Computed values

DFT-HSE06 run on Al2GaAs2Sb [P1, no. 1] finished: calculated widest gap near the Fermi level = 0.856 eV, calculated gap between filled and empty levels = 0.856 eV
DFT-r2SCAN run on Ca3ZnAl3Sn2 intermetallic [P31m, no. 157], point defect In_{Sn}, 1 in 12 finished: density of states within about 0.4 eV of the Fermi level = 0.324 states/eV per atom
MS0 run on Ta2Pd [Fmmm], (110) surface, 13.8 Å film (remark: doubtful: it includes the strain energy of another functional's geometry) finished: surface energy = 2.61 J/m2
DFT-r2SCAN run on vanadium dioxide(R) finished: volume = 9.8 Å³/atom; vs measured: volume 9.77 Å³/atom (diffraction)
r2SCAN+SOC run on YAgS2 (yttrium silver sulfide) [P-42_1m, no. 113], (001) surface, 16.3 Å film finished: surface energy = 0.64 J/m2
DFT-PBEsol run on RbWCl6 (rubidium tungsten chloride) [R-3m, no. 166], point defect Ta_{W}, 1 in 4 (remark: doubtful: the cells may be in different spin or electronic states, so their differences needn't come from the stated change) finished: density of states within about 0.4 eV of the Fermi level = 0.699 states/eV per atom
DFT-r2SCAN run on CoCuO3 (cobalt copper oxide) [R-3, no. 148] finished: lattice constant a = 4.832 Å, lattice constant c = 13.29 Å
PBEsol+D3(BJ) run on In2Si2Te5S, isolated sheet (remark: doubtful) finished: ionization energy = 5.36 eV
DFT (LDA) run on MgSc2Sn2 intermetallic [P4/mbm, no. 127], (100) surface, 11.1 Å film (remark: doubtful: it includes the strain energy of another functional's geometry) finished: surface energy = 1.26 J/m2
r2SCAN+D3(BJ)-ATM run on Zr8Al4CN3 [P-3m1], P substituting for N (site 2 of 2), 1 in 9 finished: density of states within about 0.4 eV of the Fermi level = 0.357 states/eV per atom
r2SCAN+rVV10 run on thortveitite-type indium germanate [C2/m, no. 12], point defect Cd_{Ge}, 1 in 6 finished: net spin moment of the cell = 2 μB, largest spin moment on one atom = 0.612 μB
DFT-HSE06 run on V2WMo2 intermetallic [R-3m, no. 166], (10-11) surface, 3.6 Å film finished: density of states within about 0.2 eV of the Fermi level = 0.842 states/eV per atom